Simulation summary

formula, symmetry, case, theory, remark, result, experiment
Al₃P₂As, Imm2, -, PBE+D3, -, direction-averaged hole mass mh (harmonic mean) 0.313 m0, -
Mn3NiF8, P2/m, -, GGA-PBEsol, doubtful, direction-averaged hole mass mh (harmonic mean) 3.151 m0, -
SnSiO3, Pm-3m, -, GGA-PBEsol, -, direction-averaged hole mass mh (harmonic mean) 0.362 m0; Hill-averaged shear modulus GH 130.1 GPa; polycrystalline Young's modulus (Hill) 326.5 GPa; single-crystal elastic constant C11 313.8 GPa; single-crystal elastic constant C12 175.5 GPa, -
WSe₂, P6₃/mmc, keeping the WS₂ lattice, optB88-vdW, -, direction-averaged hole mass mh (harmonic mean) 0.828 m0; Hill-averaged shear modulus GH 67.52 GPa; polycrystalline Young's modulus (Hill) 168.9 GPa; single-crystal elastic constant C11 274.8 GPa; single-crystal elastic constant C12 68.04 GPa, "WSe2 (P63/mmc): Young's modulus 258.6 GPa (monolayer); WSe2 (monolayer, P63/mmc): hole mass 0.45 m_e (monolayer, temperature dependence of Shubnikov-de Haas oscillation amplitude)"
SrCaTi2O6, Fm-3m, -, rSCAN, doubtful, direction-averaged hole mass mh (harmonic mean) 1.148 m0, -
hexagonal diamond Si, P63/mmc, +3% biaxial strain in the (0001) plane, optB86b-vdW, -, direction-averaged hole mass mh (harmonic mean) 0.245 m0; E_strained − E_unstrained 24.04 meV per atom; ⟨σ∥⟩ (tension positive) 6.026 GPa, unstrained Si (Fd-3m): hole mass 0.56 m_e (averaged mass)
Ga₄PAs₂Sb, Pm, -, mBJ, -, direction-averaged hole mass mh (harmonic mean) 0.164 m0, -
HgZnMg₂STe₃, Pmm2, +1% isotropic strain within the (001) plane, GLLB-SC, -, direction-averaged hole mass mh (harmonic mean) 0.602 m0, -
PtSn₄S₁₀, P-3m1, -, DFT-LDA, -, direction-averaged hole mass mh (harmonic mean) 1.865 m0, -
ZrPtS4, P2/m, -1% biaxial strain in the (100) plane, PBE+rVV10L, -, direction-averaged hole mass mh (harmonic mean) 0.522 m0, -
GaInSeTe, -, "free-standing 2D crystal, biaxial strain ε∥ = -1.2%", SCAN, -, direction-averaged hole mass mh (harmonic mean) 0.205 m0, -
zinc-blende ZnS, F-43m, +2.4% isotropic strain within the (001) plane, r²SCAN, -, direction-averaged hole mass mh (harmonic mean) 0.391 m0, "unstrained ZnS (zincblende, F-43m): hole mass 0.59 m_e (300 K)"
GeSiO₄, Pmn2₁, shear strain of +4.5% between the [001] and [100] directions, DFT-LDA, -, direction-averaged hole mass mh (harmonic mean) 1.266 m0, -
Al4PSbAs2, I-4, +1.6% biaxial strain in the (110) plane, GGA-PBEsol, -, direction-averaged hole mass mh (harmonic mean) 0.230 m0; E_strained − E_unstrained 5.192 meV per atom; ⟨σ∥⟩ (tension positive) 2.205 GPa, -
SnGe₄STe₄, R3m, -, rev-vdW-DF2, doubtful, direction-averaged hole mass mh (harmonic mean) 0.191 m0, -
Al₃Ga₃In₂N₈, Pm, "(100)-plane biaxial strain: +1%, cell clamped out of plane", DFT-LDA, -, direction-averaged hole mass mh (harmonic mean) 0.521 m0, -
Ga2AlN3, Imm2, -, rSCAN, -, direction-averaged hole mass mh (harmonic mean) 0.501 m0, -
ZrHf₃O₈, P-43m, -, revPBE, doubtful, direction-averaged hole mass mh (harmonic mean) 2.381 m0, -
W₄SSe₇, P3m1, +2.4% isotropic strain within the (0001) plane, DFT-LDA, -, direction-averaged hole mass mh (harmonic mean) 0.892 m0, -
FeAsCl, Pmn2₁, -, GGA-PBE, -, direction-averaged hole mass mh (harmonic mean) 1.529 m0, -
GeZr₂O₆, Immm, -, revPBE, doubtful, direction-averaged hole mass mh (harmonic mean) 1.077 m0, -
Al₃In₂Sc₂N₇, Cm, -, PW91, -, direction-averaged hole mass mh (harmonic mean) 0.527 m0, -
InSc₆N₇, R-3m, under an applied pressure of 6 GPa, BLYP, -, direction-averaged hole mass mh (harmonic mean) 0.391 m0, -
α-GeSe, Pnma, "ε_[001] = -1.5%, uniaxial", MS2, -, direction-averaged hole mass mh (harmonic mean) 0.322 m0, -